Ge3C2 in #44, at 4 GPa | LDA | volume: 13.3 Å³ per atom
CoPtOSe in #160, -1.5% uniaxial strain along [11-20] | CHGNet 0.3.0 (machine-learned potential) | energy relative to the unstrained cell: 0.316 meV/atom | uniaxial stress, positive in tension: -0.360 GPa
Zn4CdMg3O8 in #6 | PBE | hole mass (harmonic mean over directions): 0.714 m_e
Na3H6PO7 in R3 | PBE | electron effective mass: 0.48 electron masses
GaAlY2O6 in #146 | PBE | electron effective mass: 0.42 electron masses
SnAl2ZnO6 in #164, +1% biaxial strain in the (0001) plane | SevenNet-l3i5+D3(BJ) (machine-learned potential) | energy relative to the unstrained cell: 1.950 meV/atom | mean in-plane stress, positive in tension: 2.728 GPa
ordered Sn0.5Ge0.5S in #26 | LDA | shear modulus (Hill average): 29.36 GPa | Young's modulus (Hill average): 72.60 GPa | Poisson's ratio (Hill average): 0.236
ordered Ga0.5Al1.5O3 in #8 | PBE | electron effective mass: 0.36 electron masses
ordered Ga0.75Al0.25N in #12, on the lattice of Sc3AlN4 | HSE06 | calculated band gap: 1.30 eV; vs observed: Ga0.75Al0.25N (alloy, P63mc): band gap = 3.95 eV (film, 106 nm, 300 K, spectroscopic ellipsometry)
InP in #186, at 10 GPa | LDA | calculated smallest direct gap: 1.240 eV; vs observed: InP (P63mc): band gap = 1.42 eV (nanostructure, 300 K, photoluminescence)
MnBaSb2 in #139, at 1.5 GPa | PBE+U | largest spin moment on one atom: 4.342 μB; vs observed: MnBaSb2 (I4/mmm): ordered moment = 3.95 μB (for Mn, at 4 K, by neutron diffraction, on a single crystal)
GaAuTe2 in #166 | PBE+D3 | density of states within about 0.2 eV of the Fermi level: 0.501 states/eV per atom | mean Fermi velocity: 8.467 10⁵ m/s
ordered Cd0.2Hg0.8Se in #44 | Stillinger-Weber (force field) | bulk modulus: 52 GPa
ZnPbSeTe in #69, at 6 GPa | PBEsol | density of states within about 0.2 eV of the Fermi level: 0.446 states/eV per atom
O3-NaCrO2 in R-3m, -3% uniaxial strain along [1-100] | LDA (remark: not the ground state) | magnetic moment: 0.75 μB per atom
forsterite (Mg2SiO4) in #62 | HSE06@PBE | calculated smallest direct gap: 6.726 eV; vs observed: band gap = 8.7 eV (forsterite, 300 K, normal-incidence specular reflectance)